Calculated properties

Task: estimate the PET-MAD-S 1.6 (machine-learned potential) result for a neutral carbon vacancy defect (next to 6 Ti) in rhombohedral Ta2Ti3C5 in R-3m (40-atom cell, chemical potentials of the pure elements).
Answer: energy of formation 1.07 eV

Task: estimate the r²SCAN result for hexagonal Hf3GaN2 in P63/mmc.
Answer: D(E) averaged from about 0.4 eV below to about 0.4 eV above EF 0.339 states/eV per atom

Task: estimate the AM05 result for orthorhombic CaZnIn2N2 in Imma (remark: doubtful: it includes the strain energy of another functional's geometry).
Answer: formation enthalpy -0.15 eV atom⁻¹

Q: What does GGA-PBEsol give for a silver-on-rhodium substitution in orthorhombic RhPtGe2 in Pmn21 (site fraction 1/8)?
A: The D(E) averaged from about 0.4 eV below to about 0.4 eV above EF is 0.266 states/eV per atom.

As measured, undoped LaNbO4 (monoclinic fergusonite, C2/c) has a band gap of 4.35 eV (powder, UV-vis diffuse reflectance).
Task: estimate the HSE result for Cd substituting for La in fergusonite LaNbO4 in C2/c (1 in 4).
Answer: calculated maximum gap around the Fermi energy 4.738 eV, calculated highest occupied to lowest unoccupied eigenvalue gap 0.050 eV, total magnetization of the cell 1 μ_B and maximum spin magnetic moment on a single atom 0.201 μ_B

Q: What does r²SCAN give for a monoclinic Cd2Hg2STe3(0 1 0) slab in Cm (film thickness 4.5 Å)?
A: The electron affinity (EA) is 3.65 eV.

Task: estimate the r²SCAN result for P substituting for N (6-fold site) in LaTaN2O in Fmm2 (1 in 16).
Answer: substitution energy 2.95 eV

Task: estimate the rev-vdW-DF2 result for the neutral carbon self-interstitial in tetragonal Ti2NbCN2 in I4/mmm (calculated in a cell of 30 atoms).
Answer: D(E) averaged from about 0.4 eV below to about 0.4 eV above EF 0.357 states/eV per atom

Q: What does BEEF-vdW give for a bismuth-on-selenium substitution in trigonal TaPtSe2Te2 in P-3m1 (site fraction 1/8)?
A: The D(E) averaged from about 0.4 eV below to about 0.4 eV above EF is 0.471 states/eV per atom.

Q: What does r²SCAN give for an aluminum-on-gallium substitution in tetragonal LaCu2GaGe in P4/nmm (12.5% Al doping)?
A: The D(E) averaged from about 0.4 eV below to about 0.4 eV above EF is 0.387 states/eV per atom.

Task: estimate the GGA-PBEsol result for neutral oxygen in an interstitial position in tetragonal YNi12 in I4/mmm (26-atom cell, chemical potentials of the pure elements).
Answer: energy of formation -2.10 eV

Q: What does GGA-PBEsol give for orthorhombic Re3PtFe4 in Fmm2?
A: The D(E) averaged from about 0.4 eV below to about 0.4 eV above EF is 0.984 states/eV per atom and the alloy formation enthalpy from the Pmma parent compounds ReFe and PtFe is 32.60 meV/atom.

Q: What does SevenNet-0 (machine-learned potential) give for a neutral mercury antisite on the zinc site (site 3 of 3) in monoclinic Hg2Zn3Se2Te3 in Cm (30-atom cell, chemical potentials of the pure elements)?
A: The energy of formation is 0.83 eV.

Task: estimate the HSE06+D3(BJ) result for Ca substituting for Mo in 2H-MoSe2 in P63/mmc (12.5% Ca) (remark: doubtful).
Answer: total magnetization of the cell 2 μ_B

Q: What does GGA-PBEsol give for rhombohedral Sc3HfPd4 in R-3m?
A: The D(E) averaged from about 0.4 eV below to about 0.4 eV above EF is 0.773 states/eV per atom.

Task: estimate the DFT-LDA result for orthorhombic Lu2Rh5B4 in Fmmm (remark: doubtful: it includes the strain energy of another functional's geometry).
Answer: formation enthalpy -0.70 eV atom⁻¹

Task: estimate the HISS result for Pt7Cu in Fm-3m.
Answer: D(E) averaged from about 0.4 eV below to about 0.4 eV above EF 0.749 states/eV per atom

Task: estimate the HSE03 result for a neutral potassium vacancy defect in monoclinic K2CrOF5 in C2/c (calculated in a cell of 36 atoms) (remark: doubtful: the run may have ended in a false, metastable or unconverged electronic or spin state).
Answer: calculated maximum gap around the Fermi energy 2.755 eV, calculated highest occupied to lowest unoccupied eigenvalue gap 0.000 eV and maximum spin magnetic moment on a single atom 0.972 μ_B

Task: estimate the mBEEF result for a (001)-oriented slab of Ba4InO (film thickness ~9 Å, plane indexed on the ordered lattice, Pb replacing the outermost Ba atoms).
Answer: workfunction 2.41 eV

Task: estimate the GW (G0W0@HSE06) result for rhombohedral MgGeSn2O6 in R3.
Answer: calculated maximum gap around the Fermi energy 3.802 eV and calculated highest occupied to lowest unoccupied eigenvalue gap 3.802 eV

Task: estimate the GGA-PBEsol result for an indium-on-gallium substitution in orthorhombic Mg2Zn3Ga4 in Fmmm (site fraction 1/16).
Answer: D(E) averaged from about 0.4 eV below to about 0.4 eV above EF 0.348 states/eV per atom

Task: estimate the DFT-LDA result for a triclinic PdSeI2(1 0 0) slab in P-1 (film thickness 12.3 Å).
Answer: electron affinity (EA) 5.41 eV

Task: estimate the PBEsol+D3(BJ) result for monoclinic Zn2Si2PSb3 in C2.
Answer: calculated band-gap energy 0.72 eV

Task: estimate the AM05 result for a neutral Li vacancy in Li2MgI4 in Cmmm (42-atom cell, from the pure elements) (remark: doubtful: it includes the strain energy of another functional's geometry).
Answer: energy of formation 3.17 eV

Task: estimate the vdW-DF2 result for a neutral Al vacancy (9-fold site) in Ir2Cu3Al3 in P3m1 (32-atom cell, from the pure elements) (remark: doubtful: it includes the strain energy of another functional's geometry).
Answer: energy of formation 0.71 eV

Task: estimate the HSE result for rhombohedral Cs2K2CdP2 in R-3m.
Answer: unit-cell parameter a 5.846 Å, c-axis length 29.32 Å, D_calc 2.976 g/cc, mean nearest-neighbor separation 3.056 Å and ⟨dNN⟩ for P 2.403 Å

Q: What does r²SCAN give for a monoclinic SrSn5Te6(0 1 0) slab in C2/m (film thickness 20.2 Å)?
A: The mean nearest-neighbor separation is 3.069 Å, the z_max − z_min of the slab's atomic positions is 18.45 Å and the smallest interatomic separation is 2.929 Å.

Task: estimate the GGA-PBEsol result for Fe substituting for Pd (site 2 of 3) in PdSe in P42/m (1 in 16).
Answer: D(E) averaged from about 0.4 eV below to about 0.4 eV above EF 0.314 states/eV per atom, DOS spin polarization near EF -34.09 %, total magnetization of the cell 2.422 μ_B and maximum spin magnetic moment on a single atom 2.373 μ_B

Task: estimate the GGA-PBEsol result for Si substituting for Al (site 2 of 5) in Ga3Al5P5As3 in Cm (5% Si).
Answer: calculated maximum gap around the Fermi energy 1.257 eV and calculated highest occupied to lowest unoccupied eigenvalue gap 0.000 eV

Task: estimate the r2SCAN+D3(BJ)-ATM result for a neutral tellurium vacancy defect in a sheet of PtTeCl2 (calculated in a cell of 32 atoms) (remark: doubtful).
Answer: electron affinity (EA) 5.13 eV

Q: What does r²SCAN give for a tungsten-on-tellurium substitution in beta-TeO3 (site fraction 1/8) (remark: doubtful: two programs disagree under PBEsol)?
A: The substitution energy is -5.04 eV.

Q: What does GGA-PBEsol give for a (100)-oriented slab of Fe2Pt2Ni5 (film thickness ~12 Å, plane indexed on the ordered lattice, Pd replacing the outermost Ni atoms)?
A: The net spin moment is 0.98 μ_B/atom.